Calculated properties

Sc2RhNi (P4/mmm) by DFT (PBEsol) -> bulk modulus 134 GPa
Cu5SbTe2 (I4/mmm, no. 139) by DFT-LDA -> density of states within about 0.2 eV of the Fermi level 0.403 states/eV per atom
γ-indium(II) selenide, uniaxial [1-100] strain of -2% by GW (G0W0@HSE06) -> theoretical smallest direct gap 1.721 eV [lab value: unstrained InSe (rhombohedral, R3m): smallest direct gap 1.35 eV]
lanthanum fluoroselenide (R-3m, no. 166), constrained to the LaSF lattice by GW (G0W0@r2SCAN) -> theoretical band gap 3.52 eV [lab value: unstrained LaSeF (P4/nmm): band gap 2.2 eV]
AuPd2Sn intermetallic (P4/mmm, no. 123), constrained to the AuAg2Sn lattice by DFT (PBEsol) -> theoretical band gap 0.00 eV
HfTe (hafnium telluride) (P-6m2, no. 187), under 2 GPa pressure by DFT-LDA -> density of states within about 0.2 eV of the Fermi level 0.118 states/eV per atom
Ti3Pt intermetallic (Pm-3n, no. 223), ε_biax = +2% in the (111) plane, all other strains zero by HSE06 hybrid DFT -> lowest optical phonon at the zone centre (negative if imaginary) 109.7 cm⁻¹
Co2Al3Si (cobalt aluminum silicide) (Pn-3m, no. 224) by GAM -> bulk modulus 142 GPa